DFT results

## monoclinic CdMg<sub>3</sub>S<sub>3</sub>Se (space group Cm)
vdW-DF3-opt1 results
atomic volume: 24 Å³/atom

## trigonal Al<sub>2</sub>CuNi<sub>2</sub> (space group P3m1)
r²SCAN+rVV10 results
atomic volume: 13 Å³/atom

## hexagonal KS (space group P6<sub>3</sub>/mmc)
r2SCAN results
atomic volume: 30 Å³/atom

## tetragonal RbCsH<sub>2</sub>I<sub>4</sub> (space group I422)
PET-MAD-S 1.6 (machine-learned potential) results
atomic volume: 40 Å³/atom

## tetragonal ordered Si<sub>0.25</sub>Ge<sub>0.75</sub>O<sub>2</sub> (space group P-4), +1.2% biaxial strain in the (001) plane
r2SCAN results
atomic volume: 16 Å³/atom

## trigonal V<sub>2</sub>Zr<sub>4</sub>CN<sub>5</sub> (space group P3m1)
r2SCAN results
atomic volume: 11 Å³/atom

## hexagonal Be<sub>3</sub>N<sub>2</sub> (space group P6<sub>3</sub>/mmc)
MACE-MPA-0 (machine-learned potential) results
atomic volume: 7 Å³/atom
observed: Be3N2 (Ia-3): volume = 6.75 Å³/atom (diffraction)

## ScBiS3 (space group R3c), +0.8% uniaxial strain along [1-100]
HSE06 results
atomic volume: 24 Å³/atom

## Be4Se3O (space group P-43m)
PBEsol results
atomic volume: 14 Å³/atom

## tetragonal NbSr<sub>2</sub>O<sub>4</sub> (space group I4/mmm), -1% uniaxial strain along [110]
HSEsol results
atomic volume: 14 Å³/atom

## monoclinic Hg<sub>3</sub>MgSeTe<sub>2</sub>S (space group Pm)
PET-OMat-S (machine-learned potential) results
atomic volume: 32 Å³/atom

## trigonal Ga<sub>3</sub>AsSb<sub>2</sub> (space group P3m1), at 6 GPa
GAM results
atomic volume: 26 Å³/atom

## Tl2PBi (space group I-42d)
PET-OMAD-S (machine-learned potential) results
atomic volume: 33 Å³/atom

## tetragonal ZnLa<sub>2</sub>Ca (space group P4/mmm)
HSE06 results
atomic volume: 34 Å³/atom

## HfTiZnIn (space group P4mm), +1.2% biaxial strain in the (001) plane
HSE06 results
atomic volume: 19 Å³/atom

## orthorhombic Sc<sub>3</sub>SeS<sub>2</sub> (space group Immm)
PBEsol results
atomic volume: 18 Å³/atom